2H β-gallium(II) selenide, at a pressure of 0.5 GPa by DSH → calculated band gap 2.05 eV [expt.: GaSe (P63/mmc) at ambient pressure: band gap = 2.0 eV]
gold monoiodide (AuI) in C2/m by DFT-LDA → min. optical phonon freq. at Γ (imag. as negative) 14.57 cm^-1
LaTeF in P-6m2 by PET-MAD-S 1.6 (machine-learned potential) (remark: without LO-TO splitting) → highest-frequency Γ mode without LO–TO splitting 244 cm^-1
Ga6AlAsSb6 in Imm2 by DFT (r2SCAN) → direction-averaged hole mass m$_h$ (harmonic mean) 0.092 m_e